crystal; space group; case; theory; remark; result; observed
B2 PdCu; Pm-3m; at 12 GPa; PBEsol; -; "density of states within about 0.2 eV of the Fermi level 0.949 states/eV per atom; mean Fermi velocity 3.219 10⁵ m/s"; -
BaB2HfO6; R-3c, No. 167; -; PBEsol; -; "elastic constant C13 70.22 GPa; elastic constant C33 90.67 GPa; elastic constant C44 16.76 GPa; Poisson's ratio (Hill average) 0.340; longitudinal speed of sound in a polycrystal 5.112 km/s; transverse speed of sound in a polycrystal 2.518 km/s"; -
ScSbS2F2; Pmn2_1, No. 31; -; SevenNet-l3i5+D3(BJ) (machine-learned potential); -; "shear modulus (Hill average) 13.17 GPa; Young's modulus (Hill average) 34.23 GPa; Poisson's ratio (Hill average) 0.299; longitudinal speed of sound in a polycrystal 3.514 km/s; transverse speed of sound in a polycrystal 1.882 km/s; elastic Debye temperature 230.5 K"; -
Pt2Mo-type VNi2; Immm; +0.8% biaxial strain in the (010) plane; r2SCAN; without LO-TO splitting; highest zone-center phonon 276 cm-1; -
AlErO3; R-3c, No. 167; -; r2SCAN; without LO-TO splitting; highest zone-center phonon 783 cm-1; -
MgLi2Br3Cl; Amm2, No. 38; -; BLYP; doubtful: it includes the strain energy of another functional's geometry; energy of mixing from Li2MgBr4 and Li2MgCl4 in the Cmmm structure 4.513 meV/atom; -
ScNaO2; R-3m, No. 166; under an applied pressure of 12 GPa; SevenNet-0 (machine-learned potential); doubtful: it relaxed to a cell whose proportions differ from the given one's by over 8%; lowest optical phonon at the zone centre (negative if imaginary) -281.2 cm⁻¹; -
CuYBaSe3; Cmcm, No. 63; -3% (001) biaxial strain, out-of-plane dimension fixed; LDA+U; -; computed band gap 0.81 eV; -
Ti3Si5C8; P3m1; -; r2SCAN; -; electron effective mass 0.51 m_e; -
HfAuPtZn; F-43m; -; HSE06; -; formation energy -0.71 eV/atom; -
Cd3HgSe2Te2; Cmm2, No. 35; -; r2SCAN; without LO-TO splitting; highest zone-center phonon 171 cm-1; -
rock-salt MgTe; -; (111)-plane biaxial strain: +4.5%; r2SCAN; -; "energy relative to the unstrained cell 32.63 meV/atom; mean in-plane stress, positive in tension 4.140 GPa"; -
AlFe2B2 MAB phase; -; -; PBEsol; without LO-TO splitting; highest zone-center phonon 901 cm-1; -
Rb2CdF2I2; I4/mmm; -1% biaxial strain in the (001) plane; SOGGA; without LO-TO splitting; highest zone-center phonon 239 cm-1; -
Pb2SSe2Te; P3m1, No. 156; -; r2SCAN; -; density of states within about 0.2 eV of the Fermi level 0.180 states/eV per atom; -
Ag3Mg; I4/mmm, No. 139; -; r²SCAN+D3(BJ); -; volume 17.0 Å³/atom; Ag3Mg (Pm-3m): volume = 17.34 Å³/atom (diffraction)
CaLaZr2O6; R32; -; PBEsol; -; volume 13.4 Å³/atom; -
ZnPd2Mg; Fm-3m, No. 225; -; PBEsol; without LO-TO splitting; highest zone-center phonon 291 cm-1; -
ZnTe; F-43m; +1.2% uniaxial strain along [110]; SG4; -; volume 28.0 Å³/atom; unstrained ZnTe (F-43m): volume = 28.22 Å³/atom (diffraction)
Sn4GaZnRh6; P6/mmm, No. 191; -; r2SCAN; -; formation energy -0.38 eV/atom; -
In2HgTe4; P-42m, No. 111; -; optB88-vdW; -; volume 37.3 Å³/atom; In2HgTe4 (I-4): volume = 33.81 Å³/atom (diffraction)
B3P2N; Cmcm, No. 63; -; rVV10; -; volume 13.9 Å³/atom; -
MoLuN3; Ama2, No. 40; -; PET-OMat-S (machine-learned potential); -; "shear modulus (Hill average) 56.99 GPa; Young's modulus (Hill average) 150.1 GPa; Poisson's ratio (Hill average) 0.317; longitudinal speed of sound in a polycrystal 5.381 km/s; transverse speed of sound in a polycrystal 2.783 km/s; elastic Debye temperature 383.7 K"; -
La2Ba2O5; C2/m, No. 12; -; PBEsol; -; bulk modulus 94 GPa; -
CuAu2Fe; P4/mmm, No. 123; -; PBEsol+DMFT; -; "largest lasting moment of a d shell in the paramagnet 2.677 μB; largest instantaneous moment of a d shell 2.802 μB"; -
LiTiHf; P4/nmm, No. 129; -; vdW-DF-cx; doubtful: it includes the strain energy of another functional's geometry; formation energy 0.20 eV/atom; -
Pt8B3C; P4/mmm, No. 123; -; HSE06; -; volume 12.8 Å³/atom; -
Pt3Mo; P4/mmm, No. 123; -; PBEsol+DMFT; -; "largest lasting moment of a d shell in the paramagnet 0.137 μB; largest instantaneous moment of a d shell 1.769 μB; mass enhancement of the quasiparticles 1.049"; -
Al3NPAs; Imm2; at 5 GPa; LDA; -; volume 16.0 Å³/atom; -
Sr2CaSSe2; C2/c; -; PBEsol; doubtful; electron effective mass 0.38 m_e; -
AgCuTi; I4mm, No. 107; -; r2SCAN; -; magnetic moment 0.21 μB/atom; -
27R-SiC; -; +2% [0001] uniaxial strain; r2SCAN; -; computed band gap 2.30 eV; "unstrained SiC (6H): band gap = 3.03 eV (indirect; same value listed for 0 K and room temperature)"